First-principles data

SnSSe (space group I212121), on the lattice of GeSSe by M06-2X -> computed energy band gap 4.91 eV [experiment: SnSSe (alloy, P-3m1): band gap 1.59 eV (nanostructure, diffuse reflectance)]
MgCdVO4 (space group Cm, no. 8) by PBEsol+SOC -> computed energy band gap 0.28 eV
SnSe3 (space group P4/mmm, no. 123) by HSE06 -> computed energy band gap 0.00 eV
BaCoCuP2 (space group I-4m2) by PBEsol -> computed energy band gap 0.00 eV
rock-salt ZnO (space group Fm-3m), +1.5% uniaxial strain along [001], other dimensions held by HSE06 -> computed energy band gap 2.52 eV [experiment: unstrained ZnO (hexagonal (C6v)): band gap 3.44 eV (single crystal, direct)]
cubic ZnS by HISS -> computed energy band gap 3.92 eV [experiment: band gap 3.54 eV (sphalerite, 298 K)]
V2Pt3Zn (space group P4/mmm), +0.75% uniaxial strain along [001] by HSE06 -> computed energy band gap 0.00 eV
PbTe2 (space group Pnnm) by HSE06 -> computed energy band gap 0.78 eV
GaAl6BN8 (space group F-43m, no. 216), under 3 GPa by WC -> computed energy band gap 3.14 eV
CN (space group Pnnm, no. 58), (010)-plane biaxial strain: +2.4%, cell clamped out of plane by HSE06 (remark: doubtful: the cell may not be fully relaxed) -> computed energy band gap 5.06 eV
Ge3Te (space group P4/mmm) by HSE06 -> computed energy band gap 0.00 eV
AgAlSe2 (space group P-4m2, no. 115) by HSE06 -> computed energy band gap 1.84 eV [experiment: AgAlSe2 (chalcopyrite, I-42d): band gap 2.55 eV]
Cs2AgF3 (space group Immm) by WC -> computed energy band gap 2.12 eV
HgZn3SSe3 (space group Cm, no. 8) by HSE06 -> computed energy band gap 1.55 eV
SrNiF6 (space group R-3m), at 16 GPa by HSE06 -> computed energy band gap 4.06 eV
Mg3ScGaO6 (space group R3m, no. 160) by LDA -> computed energy band gap 2.85 eV